Crystal & Symmetry & System & Method & Remark & Result & expt. \\
\hline
L12 CrPt3 & - & - & rSCAN & - & calculated band gap 0.00 eV & - \\
Ba1 Ge1 O5 Zr1 & #15 & - & HSE06+BSE & - & binding energy of the lowest direct exciton 0.761 eV; reflectance at 589 nm 10.92 %; refractive index at 589 nm 1.987 & - \\
Ag2 O3 & #43 & biaxial ε∥ = +2%, (100) plane & GW (G0W0@HSE06) & - & calculated smallest direct gap 1.912 eV & - \\
Y2HfO5 & Cmcm & -1.2% biaxial strain in the (001) plane & r²SCAN & - & electron effective mass 0.52 electron masses & - \\
4H-ZnS & P63mc & - & SevenNet-l3i5 (machine-learned potential) & - & volume 20.3 Å³ per atom & volume = 19.81 Å³/atom (4-layer polytype, diffraction) \\
Ir1 Ni5 & #12 & - & GGA-PBEsol & - & magnetic moment 0.50 μB per atom & - \\
Hg4 Pb1 S5 & #156 & - & HSE & doubtful: it includes the strain energy of another functional's geometry & formation energy -0.23 eV per atom & - \\
Na4 Np1 O5 & #87 & - & r²SCAN & doubtful & shear modulus (Hill average) 39.62 GPa; Young's modulus (Hill average) 96.28 GPa; elastic constant C11 72.75 GPa; elastic constant C12 30.87 GPa; elastic constant C13 41.00 GPa; elastic constant C33 183.4 GPa & - \\
F8 Tl1 V1 & #38 & under uniaxial strain of +2% in the [001] direction, other dimensions fixed & GW (G0W0@r²SCAN) & - & calculated band gap 4.01 eV & - \\
Cr3C2 & Cmcm & -1.2% uniaxial strain along [010] & r²SCAN & - & lattice constant a 2.819 Å; lattice constant b 9.061 Å; lattice constant c 6.866 Å; density 6.816 g/cm³; mean distance to the nearest neighbour 1.948 Å; shortest distance from Cr to its first shell of neighbours 1.927 Å & unstrained Cr3C2 (orthorhombic, Pnma): density = 6.66 g/cm³ (theoretical (fully dense)) \\
C1 Ti1 & #65 & - & RPA@r²SCAN & - & formation energy -0.13 eV per atom & C1 Ti1 (Fm-3m): formation enthalpy = -0.956 eV/atom (298 K, composition TiC0.996, corrected with newer TiO2 formation heat, combustion calorimetry) \\
As4 Ge2 Hg1 Mg1 & #82 & - & GGA-PBEsol & - & lowest optical phonon at the zone centre (negative if imaginary) 36.49 cm⁻¹ & - \\
Co2 Fe7 & #164 & - & EAM (force field) & - & lowest optical phonon at the zone centre (negative if imaginary) 123.7 cm⁻¹ & - \\
Ru2CoSi & F-43m & on the lattice of Fe2CoSi & SCAN & - & calculated band gap 0.00 eV & - \\
NaNbSe2 & P-6m2 & - & MGGAC & - & electron effective mass 0.55 electron masses & - \\
higher manganese silicide Mn4Si7 & - & uniaxial strain ∥ [001]: +1.6% & r²SCAN & - & volume 11.7 Å³ per atom & unstrained Mn4Si7 (P-4c2): volume = 12.12 Å³/atom (diffraction) \\
Ag1 Al1 Sc1 Sn1 & #47 & - & SevenNet-l3i5 (machine-learned potential) & - & volume 20.0 Å³ per atom & - \\
Ag8 Ta1 & #139 & biaxial ε∥ = +1.6%, (001) plane & GGA-PBEsol & - & density of states within about 0.2 eV of the Fermi level 0.654 states/eV per atom; energy relative to the unstrained cell 1.012 meV/atom; mean in-plane stress, positive in tension 0.478 GPa & - \\
C1 Fe2 La1 Si2 Y1 & #8 & uniaxial strain ∥ [010]: +2.4% & HSE03 & - & volume 16.4 Å³ per atom & - \\
Ag14 Co1 Ni1 & #65 & - & MN15-L & - & calculated band gap 0.00 eV & - \\
Ni2 Sn1 Y2 & #71 & - & r²SCAN & - & density of states within about 0.2 eV of the Fermi level 0.648 states/eV per atom & - \\
Co1 Fe1 Pd1 V1 & #47 & - & LDA & doubtful: it includes the strain energy of another functional's geometry & formation energy -0.15 eV per atom & - \\
Ga1 Pt6 Ta1 & #123 & - & GGA-PBEsol & without LO-TO splitting & highest zone-center phonon 184 cm⁻¹ & - \\
N2 Si1 & #205 & - & SCAN+rVV10 & - & electron effective mass 0.64 electron masses & - \\